Calculations on a neutral missing Zn atom in CdZnO2 (space group No. 8) (under +3% of biaxial strain in the (10-10) plane (on the ordered crystal's own axes), 36-atom cell) with PBE (remark: doubtful: the moment doesn't fit the electron count, so bands are partly filled on this k-mesh) yield a calculated electronic gap between occupied and empty levels of 0.000 eV. With PBE+D3(BJ), we obtain for a neutral Mg interstitial in MgZnSSe (space group P3m1) (36-atom cell, from the pure elements) (remark: doubtful: it includes the strain energy of another functional's geometry) a ΔEf of 1.01 eV. Calculations on the (001) surface of rock-salt InN (space group Fm-3m) (9.4 Å film) with PBE yield a N(E) within ~0.2 eV of EF of 0.083 states/eV per atom. With PBE0@PBE, we obtain for a (100)-oriented zircon-type ZrSiO4 surface (9.9 Å film) a calculated energy band gap of 7.08 eV. As measured, bulk ZrSiO4 (I41/amd) has a band gap of 7.1 eV (estimate from synchrotron-excited luminescence spectra). Calculations on TaNSe (space group No. 129) with PBE yield a calculated energy band gap of 0.00 eV. Calculations on a free-standing 2D crystal of Ga4TeSeS2 (space group No. 8) (2 layers) with MS2 (remark: doubtful) yield an electron affinity χ of 4.36 eV. With PBEsol, we obtain for a Sb dopant on a Te site (site 2 of 3) in Pb6SeTe5 (space group No. 2) (1 in 10) (remark: doubtful: it includes the strain energy of another functional's geometry) a substitution energy of 1.24 eV. With PBEsol, we obtain for a thin (110)-oriented layer of AlSb (about 9 Å thick, with P for the outermost Sb) an ionization potential (IP) of 5.10 eV. Calculations on a free-standing 2D crystal of ScNbPS2 (space group No. 160) (1 layer) with PBE+D3(BJ) yield an average distance from each atom to its closest neighbor of 2.485 Å, a thickness between the outermost atoms of 6.106 Å and a lattice parameter a of 3.506 Å. Calculations on β-Ge3N4 (space group P63/m) with SCAN (remark: doubtful: it includes the strain energy of another functional's geometry) yield a formation energy of -0.13 eV atom⁻¹. As measured, Ge3N4 (phase not stated) has a formation enthalpy of -65.3 kJ/mol (298 K). Calculations on a (11-20) film of MoN (about 7 Å thick) with PBE yield an electronic density of states at the Fermi level N(EF) of 0.764 states/eV per atom. With PBE, we obtain for a neutral missing Si atom in SnSiO4 (space group No. 141) (36-atom cell, from the pure elements) a ΔEf of 14.02 eV. With PBE, we obtain for a neutral interstitial F atom in half-Heusler TiCoSb (24-atom cell, from the pure elements) a ΔEf of 0.71 eV. Calculations on TiSnS4 (space group No. 74) with PBE (remark: doubtful: it includes the strain energy of another functional's geometry) yield a formation energy of -0.77 eV atom⁻¹. Calculations on Au substituting for Co in CoNi2Si6 (space group P-3m1) (1 in 4) with PET-OMat-S (machine-learned potential) yield a substitution energy of 2.62 eV. Calculations on a (100)-oriented CoCuAl surface (space group No. 107) (7.2 Å film) with r²SCAN (remark: doubtful: it includes the strain energy of another functional's geometry) yield a surface formation energy of 2.42 J m⁻². With PBE+D3(BJ), we obtain for a (110)-oriented chalcopyrite AgInSe2 surface (space group No. 122) (6.6 Å film) an ionization potential (IP) of 5.65 eV. Calculations on the (100) surface of Ti2PtNiSi2 (space group Pmn21) (7.4 Å film) with r²SCAN yield an average distance from each atom to its closest neighbor of 2.390 Å, a slab thickness between the outermost nuclei of 6.024 Å and a shortest nearest-neighbor distance of 2.239 Å. With r2SCAN+rVV10, we obtain for antifluorite Rb2Se (space group No. 225) (remark: doubtful: it includes the strain energy of another functional's geometry) a formation energy of -1.26 eV atom⁻¹. With PBE+D3(BJ), we obtain for a N dopant on a C site in Ti2CO2 (space group No. 119) (1 in 5) a substitution energy of -2.73 eV. Calculations on a Nb dopant on a Ti site (next to 1 Hf, 3 Ti and 12 W) in HfZrTi2W8 (space group No. 156) (25% Nb) with r²SCAN yield a N(E) within ~0.4 eV of EF of 0.508 states/eV per atom. With r²SCAN, we obtain for a (010)-oriented FeNiB2 surface (space group No. 11) (9.1 Å film) (remark: doubtful) a N(E) within ~0.2 eV of EF of 0.382 states/eV per atom. With r²SCAN, we obtain for an Y dopant on a Zr site in tetragonal ZrAl3 (25% Y) a lattice parameter a of 4.042 Å, a unit-cell edge length c of 17.35 Å, an average distance from the dopant site to its 12 nearest neighbors of 2.955 Å and a per-atom volume change ΔV/V0 of 3.021 %. Calculations on GeCSi6 (space group Cm) with RPBE yield a N(E) within ~0.4 eV of EF of 0.046 states/eV per atom. Calculations on Sn4Te3Se (space group Pm-3m) with PET-MAD-S 1.6 (machine-learned potential) yield a formation energy of -0.30 eV atom⁻¹. With rev-vdW-DF2, we obtain for a (101)-oriented TlSe-type InTe surface (11.0 Å film) an ionization potential (IP) of 4.75 eV. Calculations on a thin (311)-oriented layer of Rh (about 11 Å thick, with Co for the outermost Rh) with PBEsol yield a work function Φ of 4.60 eV. Calculations on a (11-20)-oriented B2NP surface (space group No. 160) (5.8 Å film) with PBEsol yield an ionization potential (IP) of 5.36 eV. Calculations on a sheet of InGaSe2 (space group P63mc) (2 layers) with r2SCAN+D3(BJ) yield a calculated lowest direct band-gap energy E_dir of 1.493 eV. With EAM (force field), we obtain for CoAg (space group No. 129) a stiffness matrix element C44 of 69.66 GPa, a VRH Poisson's ratio of 0.347, a speed of sound (longitudinal, polycrystalline) of 4.495 km/s, an aggregate shear-wave velocity VS of 2.173 km/s and a Debye temperature ΘD from the average sound velocity of 300.1 K. With GLLB-SC, we obtain for a sheet of Sn3GeS4Se4 a calculated energy band gap of 1.22 eV. Calculations on a (101)-oriented Sc2BiO4Br surface (space group No. 123) (7.2 Å film) with HSEsol yield a calculated lowest direct band-gap energy E_dir of 4.233 eV.